Calculated properties

WC gives Na2NCl (P-6m2, no. 187) a mean density of states in a window of roughly ±0.2 eV centred on EF of 0.271 states/eV per atom.

DFT (PBEsol) gives Cs2LiInI6 (P4/mmm, no. 123) (under 1 GPa pressure) a mean density of states in a window of roughly ±0.2 eV centred on EF of 0.173 states/eV per atom.

DFT (PBE) gives A15 V3Ge a mean density of states in a window of roughly ±0.2 eV centred on EF of 1.474 states/eV per atom.

DFT-LDA predicts that AuFe (R-3m) has a mean density of states in a window of roughly ±0.2 eV centred on EF of 0.909 states/eV per atom, a Fermi-surface average of vF of 3.734 10⁵ m/s, a spin polarization ratio near the Fermi energy of -68.98 % and a largest local magnetic moment (spin contribution) of 2.769 Bohr magnetons. Measurements on AuFe (P4/mmm) find an ordered moment of 2.5 μB (film, for Fe).

DFT (PBEsol) gives Pd2GeSi (P21/m) (-1.2% biaxial strain in the (001) plane) a mean density of states in a window of roughly ±0.2 eV centred on EF of 0.266 states/eV per atom, an elastic strain energy of 3.079 meV atom⁻¹ and an average in-plane stress (σxx + σyy)/2 (tensile > 0) of -2.545 GPa.

DFT (PBEsol) gives KFeF3 (I4/mcm, no. 140) a mean density of states in a window of roughly ±0.2 eV centred on EF of 0.790 states/eV per atom and a spin polarization ratio near the Fermi energy of -100 %.

DFT-LDA gives SnCdSeTe (P4mm) (remark: doubtful) a mean density of states in a window of roughly ±0.2 eV centred on EF of 0.224 states/eV per atom and a Fermi-surface average of vF of 6.153 10⁵ m/s.

rSCAN gives PdSi (P2_13, no. 198) a mean density of states in a window of roughly ±0.2 eV centred on EF of 0.294 states/eV per atom.

r2SCAN meta-GGA gives WP2 (C2/m) a mean density of states in a window of roughly ±0.2 eV centred on EF of 0.269 states/eV per atom.

DFT (PBEsol) gives InNaO (P4/mmm, no. 123) (+0.75% isotropic strain within the (110) plane) a mean density of states in a window of roughly ±0.2 eV centred on EF of 0.219 states/eV per atom, an elastic strain energy of 0.807 meV atom⁻¹ and an average in-plane stress (σxx + σyy)/2 (tensile > 0) of 1.196 GPa.

LAK gives HfNbCSi (R3m, no. 160) a mean density of states in a window of roughly ±0.2 eV centred on EF of 0.604 states/eV per atom and a Fermi-surface average of vF of 4.032 10⁵ m/s.

DFT (PBE) predicts that Ti2TaHfSi4 (Pmmm, no. 47) (+1% isotropic strain within the (001) plane) has a mean density of states in a window of roughly ±0.2 eV centred on EF of 0.583 states/eV per atom, an elastic strain energy of 1.323 meV atom⁻¹ and an average in-plane stress (σxx + σyy)/2 (tensile > 0) of 1.450 GPa.

DFT (PBE) predicts that FeCoCu (P3m1, no. 156) has a mean density of states in a window of roughly ±0.2 eV centred on EF of 1.051 states/eV per atom, a Fermi-surface average of vF of 2.690 10⁵ m/s, a spin polarization ratio near the Fermi energy of -38.30 % and a largest local magnetic moment (spin contribution) of 2.041 Bohr magnetons.

r2SCAN meta-GGA gives AgCu2Ge (Pm, no. 6) (-3% uniaxial deformation along [010]) a mean density of states in a window of roughly ±0.2 eV centred on EF of 0.256 states/eV per atom and a σ_uniaxial (tensile > 0) of -2.155 GPa.

PW91 predicts that Ti2Ag (P63/mmc) has a mean density of states in a window of roughly ±0.2 eV centred on EF of 1.304 states/eV per atom, a spin polarization ratio near the Fermi energy of 20.15 % and a largest local magnetic moment (spin contribution) of 0.783 Bohr magnetons.

AM05 predicts that 4H-Ag (P6_3/mmc, no. 194) (P63/mmc symmetry prior to optimization) has a mean density of states in a window of roughly ±0.2 eV centred on EF of 0.273 states/eV per atom and an energy difference ΔE with respect to the R-3m phase of -1.61 meV atom⁻¹.

DFT (PBEsol) gives PbSrHfNbO6 (F-43m) (-1% biaxial strain in the (001) plane) a mean density of states in a window of roughly ±0.2 eV centred on EF of 0.328 states/eV per atom, an elastic strain energy of 3.761 meV atom⁻¹ and an average in-plane stress (σxx + σyy)/2 (tensile > 0) of -4.302 GPa.

GFN1-xTB (tight binding) gives GeSi4C5 (R3m) (at 1.5 GPa) a mean density of states in a window of roughly ±0.2 eV centred on EF of 0.190 states/eV per atom.

DFT-LDA predicts that ThFe2 (Fd-3m) (at 6 GPa) has a mean density of states in a window of roughly ±0.2 eV centred on EF of 1.524 states/eV per atom, a spin polarization ratio near the Fermi energy of -50.62 % and a largest local magnetic moment (spin contribution) of 1.536 Bohr magnetons.

AM05 gives a sheet of HfVS2Se2 a mean density of states in a window of roughly ±0.2 eV centred on EF of 0.479 states/eV per atom, a spin polarization ratio near the Fermi energy of 74.99 % and a largest local magnetic moment (spin contribution) of 1.043 Bohr magnetons.

DFT (PBE) gives Ti2CN (P4/mmm) a mean density of states in a window of roughly ±0.2 eV centred on EF of 0.309 states/eV per atom and a Fermi-surface average of vF of 6.091 10⁵ m/s.

r2SCAN meta-GGA gives Zr6CN3 (R3) (-3% biaxial strain in the (0001) plane) a mean density of states in a window of roughly ±0.2 eV centred on EF of 0.597 states/eV per atom, an elastic strain energy of 35.89 meV atom⁻¹ and an average in-plane stress (σxx + σyy)/2 (tensile > 0) of -13.29 GPa.

DFT (PBEsol) gives C49 HfGe2 a mean density of states in a window of roughly ±0.2 eV centred on EF of 0.261 states/eV per atom.

DFT (PBEsol) predicts that Co2NiAgAl4 (Pmmm, no. 47) (-1.5% strain along the [100] axis, no transverse cell relaxation) has a mean density of states in a window of roughly ±0.2 eV centred on EF of 0.439 states/eV per atom, a spin polarization ratio near the Fermi energy of 4.88 %, a largest local magnetic moment (spin contribution) of 0.454 Bohr magnetons, an elastic strain energy of 2.229 meV atom⁻¹ and a σ_uniaxial (tensile > 0) of -3.645 GPa.